{"compound": "rutile molybdenum dioxide", "space_group": "P4_2/mnm, No. 136", "measured": "volume 11.02 Å³/atom (diffraction)", "method": "MACE-MPA-0 (machine-learned potential)", "volume per atom [Å³ per atom]": 12.2}
{"compound": "triclinic Al2Ga4P3As3", "space_group": "P1, No. 1", "system": "uniaxial [010] strain of -1%", "method": "r2SCAN+D3(BJ)-ATM", "volume per atom [Å³ per atom]": 21.2}
{"compound": "hexagonal manganese sulfide (MnS)", "space_group": "P6_3/mmc, No. 194", "measured": "MnS (F-43m): volume 21.95 Å³/atom (diffraction)", "method": "PET-OMat-S (machine-learned potential)", "volume per atom [Å³ per atom]": 15.1}
{"compound": "zinc-blende SiGe", "space_group": "F-43m", "system": "+0.8% biaxial strain in the (110) plane", "method": "PBE", "volume per atom [Å³ per atom]": 22.3}